Calculated properties

| Crystal | Space group | Case | Theory | Remark | Result | experiment |
|---|---|---|---|---|---|---|
| BaCu2S2 | #139 | - | GW (G0W0@PBE) | - | computed VBM–CBM gap 0.81 eV | BaCu2S2 (α, Pnma): band gap 2.3 eV |
| Cs2PdO2 | #71 | - | HLE17 | - | electron effective mass 1.72 m_0 | - |
| Co3Fe | P63/mmc | - | TPSS | - | DOS near E_F (about ±0.2 eV) 1.109 states/eV per atom; degree of spin polarisation around E_F -72.37 %; largest on-site spin moment 2.523 Bohr magnetons | - |
| AgCu2AsTe3S | #8 | - | r2SCAN-L | - | DOS near E_F (about ±0.2 eV) 0.151 states/eV per atom | - |
| La3RhTe2 | #139 | - | PBEsol | - | elastic stiffness coefficient c33 132.6 GPa; elastic stiffness coefficient c44 20.03 GPa; Poisson's ratio ν_H in the Hill approximation 0.305; v_L (polycrystal) 3.644 km s⁻¹; transverse elastic wave velocity in the polycrystal 1.931 km s⁻¹; elastic-constant Debye temperature T_D 205.3 K | - |
| CdHfF6 | #123 | -0.75% biaxial strain in the (001) plane | r2SCAN | - | strain energy E_s 2.102 meV per atom; mean in-plane stress σ_∥ (positive = tensile) -1.824 GPa | - |
| As2S2Se | #166 | - | HSE06+D3(BJ) | - | computed VBM–CBM gap 1.19 eV | As2S2Se (amorphous): optical gap 1.79 eV (298 K, glass; edge at 15% transmission, 0.178 cm thick (absorption about 8 cm-1), optical transmission) |
| ordered HfS1.2Te0.8 | #156 | - | r2SCAN+D3(BJ) | - | average volume per atom 25.5 Å³/atom | - |
| CuClI | #2 | +1.5% uniaxial strain along [100], other dimensions held | rev-vdW-DF2 | - | DOS near E_F (about ±0.2 eV) 0.576 states/eV per atom | - |
| In4PAsSb2 | #40 | - | r2SCAN | - | average volume per atom 31.0 Å³/atom | - |
| ordered PtS0.5Se0.5 | #115 | - | r2SCAN | - | enthalpy of formation -0.45 eV atom⁻¹ | - |
| RhAlCu2 | Pmm2 | -3% biaxial strain in the (001) plane, other dimensions held | r2SCAN | - | mean NN distance 2.468 angstrom; minimum distance from Rh to its nearest neighbors 2.498 angstrom; largest Rh–ligand distance in the first coordination shell 2.711 angstrom | - |
| 4H-germanium carbide | - | -4.5% uniaxial strain along [0001] | r2SCAN | - | direction-averaged hole mass m_h (harmonic mean) 0.386 m_0; strain energy E_s 37.32 meV per atom; σ (uniaxial, tension positive) -22.74 GPa | - |
| NiCu6Al7 | #10 | - | r2SCAN+rVV10 | doubtful | DOS near E_F (about ±0.4 eV) 0.210 states/eV per atom | - |
| HfRuIn5 | #123 | - | PBEsol | - | DOS near E_F (about ±0.2 eV) 0.437 states/eV per atom; Hill-averaged shear modulus G_H 37.12 GPa; VRH Young's modulus 98.94 GPa; elastic stiffness coefficient c11 151.6 GPa; elastic stiffness coefficient c12 57.33 GPa; elastic stiffness coefficient c13 81.48 GPa | - |
| Cd4SnS4Te | R3m | - | MACE-MPA-0 (machine-learned potential) | - | average volume per atom 23.1 Å³/atom | - |
| Mn6IrCo | #123 | - | PBEsol | - | computed VBM–CBM gap 0.00 eV | - |
| CaAg2AlSe4 | #23 | - | PBEsol | - | enthalpy of formation -0.75 eV atom⁻¹ | - |
| Cu7Pb | I4/mmm | - | PBEsol | - | elastic stiffness coefficient c33 142.8 GPa; elastic stiffness coefficient c44 49.45 GPa; Poisson's ratio ν_H in the Hill approximation 0.391; v_L (polycrystal) 4.094 km s⁻¹; transverse elastic wave velocity in the polycrystal 1.734 km s⁻¹; elastic-constant Debye temperature T_D 247.9 K | - |
| AcCd2BiO6 | R3 | -3.6% biaxial strain in the (0001) plane | HSE06 | - | electron effective mass 0.30 m_0 | - |
| TiNb | #25 | - | HSE06 | doubtful: it relaxed to a cell whose proportions differ from the given one's by over 8% | enthalpy of formation 0.10 eV atom⁻¹ | - |
| In3Ga3N2As4 | P3m1 | - | PET-MAD-S 1.6 (machine-learned potential) | - | average volume per atom 21.0 Å³/atom | - |
| Fe5Co2Ni | #35 | - | PBEsol | - | a-axis length 2.810 angstrom; b lattice parameter 3.927 angstrom; lattice parameter c 15.75 angstrom; density 8.711 g cm⁻³; mean NN distance 2.410 angstrom; minimum distance from Fe to its nearest neighbors 2.407 angstrom | - |
| La3Pt3Bi4 | I-43d | +2% biaxial strain in the (001) plane | r2SCAN | - | computed VBM–CBM gap 0.00 eV | - |
| Co2IrPd | #11 | - | optB88-vdW | - | computed VBM–CBM gap 0.00 eV | - |
| CaCe3Se4 | #65 | - | SevenNet-0 (machine-learned potential) | - | bulk modulus 61 GPa | - |
| Sc2Ge2Se7 | #12 | - | LAK | doubtful: it includes the strain energy of another functional's geometry | enthalpy of formation -0.76 eV atom⁻¹ | - |
| Ti2SiGeO8 | #119 | on the lattice of Hf2SiGeO8 | PBEsol | - | Hill-averaged shear modulus G_H 56.78 GPa; VRH Young's modulus 148.2 GPa; elastic stiffness coefficient c11 198.1 GPa; elastic stiffness coefficient c12 28.66 GPa; elastic stiffness coefficient c13 111.1 GPa | - |
| SnTe (stannous telluride) | #194 | on the lattice of PbTe | r2SCAN | - | elastic stiffness coefficient c33 64.84 GPa; elastic stiffness coefficient c44 28.31 GPa; Poisson's ratio ν_H in the Hill approximation 0.239; v_L (polycrystal) 3.134 km s⁻¹; transverse elastic wave velocity in the polycrystal 1.835 km s⁻¹; elastic-constant Debye temperature T_D 184.5 K | unstrained SnTe (Fm-3m): Poisson's ratio 0.267 (isotropic average of measured elastic constants), longitudinal speed of sound 3.23 km/s (298 K), transverse speed of sound 1838 m/s; unstrained SnTe (rock salt, Fm-3m): Debye temperature 150 K (300 K) |
| Pt5Au | #65 | on the lattice of Pt5Ni | r2SCAN | - | DOS near E_F (about ±0.2 eV) 1.217 states/eV per atom | - |
| NaGaO2 (sodium metagallate) | #166 | - | HSE06 | doubtful | direction-averaged hole mass m_h (harmonic mean) 1.234 m_0 | - |
| Na2WF6 | #71 | - | r2SCAN | - | elastic-constant Debye temperature T_D 379.7 K | - |